Computed values

- K2ZnH4 [Pnma]: DFT (r2SCAN) V/N 16 Å3/atom
- trigonal ScMgBi2 [P-3m1, #164]: r2SCAN+rVV10 V/N 27 Å3/atom
- rhombohedral Ca6MgO7 [R-3m, #166]: DFT (r2SCAN) V/N 13 Å3/atom
- hexagonal YbAl26B54 [P6/mmm, #191]: DFT-PBEsol V/N 9 Å3/atom
- SnPO4 [C2/c]: hybrid DFT (HSE06) V/N 14 Å3/atom
- tetragonal CsTbTeCl2 [P4/mbm, #127]: r2SCAN+rVV10 V/N 34 Å3/atom
- Ni3Te4 [P-3m1]: DFT (r2SCAN) V/N 21 Å3/atom
- cubic PoO2 [Fm-3m, #225]: r2SCANh V/N 13 Å3/atom; vs measured: volume = 15.33 Å³/atom (diffraction)